Calculated properties

Crystal	Symmetry	experiment	Method	Mean atomic volume [A^3/atom]
InF3	R-3m	InF3 (R-3c): volume = 15.19 Å³/atom (diffraction)	GGA-PBEsol	17.8
ilmenite CdSnO$_{3}$	R$\bar{3}$, rhombohedral	-	GGA-PBEsol	13.0
tetragonal ordered Mg$_{2}$Si$_{0.5}$Ge$_{0.5}$	P4/mmm, tetragonal	-	optB88-vdW	21.9
rhombohedral BiSbS$_{3}$	R3m, rhombohedral	-	PBE+D3(BJ)	24.5
orthorhombic In$_{3}$AlPSb$_{3}$	Amm2, orthorhombic	-	WC	31.2
cubic perovskite CaSnO$_{3}$	-	volume = 12.28 Å³/atom (diffraction)	rigid-ion Morse (force field)	12.9
Sb2S3	Pnma	volume = 24.41 Å³/atom (diffraction)	PET-OMAD-S+D3(BJ) (machine-learned potential)	21.8
Te3SeO12	P-1	-	GGA-PBE	11.9
alpha-SnO	P4/nmm, tetragonal	volume = 17.46 Å³/atom (diffraction)	PBE+D3(BJ)	17.3
trigonal B$_{6}$N$_{3}$AsP$_{2}$	P31m, trigonal	-	GFN1-xTB (tight binding)	9.2
orthorhombic ReMoP$_{2}$I$_{2}$	Pmc2$_{1}$, orthorhombic	-	r2SCAN+D3(BJ)	22.4
orthorhombic Mg$_{5}$ZnCdSe$_{7}$	Imm2, orthorhombic	-	r2SCAN meta-GGA	20.6